[PBE] TiV2WO10 [Pmn21] (remark: doubtful): CBM effective mass = 1.82 m0
[PBEsol] LiSbSe2, selenium-site chlorine (6-fold site) in a sheet, 1 out of 16 (remark: doubtful): ΔE_sub = -0.7 eV
[SevenNet-0 (machine-learned potential)] CrTi3N4 [C2/m], (010) slab, 4.4 Å slab: E_surf = 2.3 J/m2
[GFN1-xTB (tight binding)] Mo4S5Se3 [P3m1], neutral S vacancy (site 5 of 5), 36-atom cell (remark: doubtful: it relaxed to a cell whose proportions differ from the given one's by over 8%): theoretical largest Eg near the Fermi energy = 0.248 eV, theoretical gap between the highest occupied and lowest unoccupied levels = 0.152 eV
[r²SCAN] β-La, (001) slab, 5.1 Å slab: electronic density of states near the Fermi level (within about 0.2 eV) = 2.380 states/eV per atom
[LDA] anatase-type SnO2: heat of formation = -2.0 eV atom⁻¹ [measured: SnO2 (tetragonal, P42/mnm): formation enthalpy -580.7 kJ/mol, or -2.006 eV/atom (298 K)]
[PET-OMAD-S (machine-learned potential)] TiHfO4 [Pmc21], (110) slab, 10.7 Å slab: E_surf = 0.5 J/m2
[MACE-MPA-0 (machine-learned potential)] AlNaSi2O6 jadeite: volume = 10 Å³ per atom [measured: volume 10.05 Å³/atom (268 K, diffraction)]
[PBEsol] Hg3Cd3SSe5 [P3m1]: theoretical gap between the highest occupied and lowest unoccupied levels = 0.000 eV
[PBE] CuAl [R-3m], (10-10) slab, 6.4 Å slab: ⟨dNN⟩ = 2.517 Å, film thickness t from the outermost nuclear positions = 5.048 Å, minimum nearest-neighbour distance = 2.490 Å
[PBEsol] AlZnMg14 [Amm2], neutral magnesium vacancy (site 5 of 7), 32-atom supercell, elemental reference states (remark: doubtful: it includes the strain energy of another functional's geometry): formation energy = 1.0 eV
[PBEsol] BiSc3S2Se2Te2, sheet: CBM effective mass = 0.46 m0
[PBE] Al6Y3In2ScN12 [P31m]: CBM effective mass = 0.26 m0
[LDA] NbTaN2 [P-6m2], tantalum-site vanadium, V doping level: 25%: electronic density of states near the Fermi level (within about 0.4 eV) = 0.222 states/eV per atom
[LDA] GeSb2Se4, sheet (remark: doubtful): workfunction = 5.1 eV
[PBE] Ta3ZrSi2 [Pmc21]: electronic density of states near the Fermi level (within about 0.4 eV) = 0.590 states/eV per atom
[LAK] FeMgClBr3, sheet (remark: doubtful): E_vac − E_CBM = 5.0 eV
[PBE] Au4ZrLu [C2/m], (100) slab, 8.9 Å slab (remark: doubtful): N(EF) = 0.810 states/eV per atom
[PBE] Co2Fe2VMnSi2 [P-4m2]: ρ = 7.298 g/cc, ⟨dNN⟩ = 2.423 Å, average nearest-neighbor distance around V (CN = 8) = 2.428 Å, average nearest-neighbor distance around Mn (CN = 8) = 2.446 Å
[PBE] WC-type NbN [P-6m2], (11-20) slab, 8.8 Å slab: electronic density of states near the Fermi level (within about 0.2 eV) = 0.547 states/eV per atom
[PBE] Hg2Zn2S3Se [P3m1], (11-20) surface, 10.2 Å film: ionization potential (IP) = 5.7 eV
[PBE0] HfGeSi4N8 [I-4], neutral germanium antisite on the silicon site, calculated in a cell of 28 atoms: theoretical largest Eg near the Fermi energy = 4.454 eV, theoretical gap between the highest occupied and lowest unoccupied levels = 4.454 eV
[PBEsol] PbCl2-type CaF2, (001) slab, 7.0 Å slab: ⟨dNN⟩ = 2.231 Å, film thickness t from the outermost nuclear positions = 5.887 Å, minimum nearest-neighbour distance = 2.186 Å
[PBEsol] SnZrTiSiO8 [P-1] (remark: doubtful: it includes the strain energy of another functional's geometry): heat of formation = -2.7 eV atom⁻¹